langbeinite-type Rb2Cd2(SO4)3: theory against experiment

### Volume
| source | value | notes |
|---|---|---|
| DFT-r2SCAN | 14.81 Å³/atom | calculated |
| expt. | 14.76 Å³/atom | 293 K, diffraction |